C16H10 (P21/c): theory against experiment

### Volume
| source | value | notes |
|---|---|---|
| r2SCAN+rVV10 | 10.23 Å³/atom | calculated |
| lab | 10.64 Å³/atom | 100 K, diffraction |